DFT results

hexagonal Ni₆TlIn₃ (space group P6₃/mmc) was studied in DFT-PBE, where its largest local spin magnetic moment μ_spin equals 0.000 μB. tetragonal CdSn₃Cu₂O₆ (space group P4mm) (biaxially strained by -2.25% in the (001) plane, cell otherwise fixed) was studied in PBE+D3(BJ) (remark: doubtful), where its largest local spin magnetic moment μ_spin equals 0.140 μB. Within DFT (r2SCAN), trigonal AgPtFeF₆ (space group P-31c) is found to have a largest local spin magnetic moment μ_spin of 4.170 μB. In the lab, MnGeO3 (orthopyroxene (enstatite type), Pbca) shows an ordered moment of 4.04 μB (for Mn, 4.2 K, second Mn sublattice, neutron diffraction). rhombohedral MnGeO₃ (manganese metagermanate) (space group R3c) was studied in DFT-PBE, where its largest local spin magnetic moment μ_spin equals 4.289 μB. Within DFT (r2SCAN), orthorhombic CaMn₂SnO₆ (space group Amm2) is found to have a largest local spin magnetic moment μ_spin of 3.520 μB. When unstrained KNiF3 (perovskite, Pm-3m) is measured, the ordered moment is 1.9 μB (for Ni, neutron diffraction). Within vdW-DF-cx, cubic perovskite potassium nickel trifluoride (space group Pm-3m) (under biaxial strain of +1.5% in the (001) plane) is found to have a largest local spin magnetic moment μ_spin of 1.551 μB. Within PBE+U, orthorhombic CsMnVF₆ (space group Imma) is found to have a largest local spin magnetic moment μ_spin of 4.670 μB. In experiments on Nd2CuO4 (I4/mmm), the ordered moment is 1.3 μB (for Nd, roughly, at 0.4 K, by neutron scattering, on a single crystal). tetragonal Nd₂CuO₄ (neodymium cuprate) (space group I4/mmm) was studied in hybrid DFT (HSE06), where its largest local spin magnetic moment μ_spin equals 2.812 μB. Within HSEsol, monoclinic Hf₂TiCrN₄ (space group P2/m) is found to have a largest local spin magnetic moment μ_spin of 2.272 μB. tetragonal V₃BiO₄F₆ (space group I4/mmm) was studied in DFT (r2SCAN), where its largest local spin magnetic moment μ_spin equals 1.770 μB. cubic Ca₃MnO₄ (space group Pm-3m) was studied in DFT-PBEsol, where its largest local spin magnetic moment μ_spin equals 4.345 μB. Within DFT (LDA), monoclinic HfNbV₂O₈ (space group C2/m) (ferromagnetic (110) planes stacked antiferromagnetically) is found to have a largest local spin magnetic moment μ_spin of 1.118 μB and an energy relative to the solution obtained from ferromagnetic initial spins of 92.55 meV per V atom.